Hf6PtAl2 (P-62m): theory against experiment

Lattice constant c. Calculations give 3.338 Å with r2SCAN meta-GGA. In the lab it is 3.344 Å (polycrystal, X-ray powder diffraction).

Lattice constant a. Calculations give 7.917 Å with r2SCAN meta-GGA. Measurements give 7.905 Å (polycrystal, X-ray powder diffraction).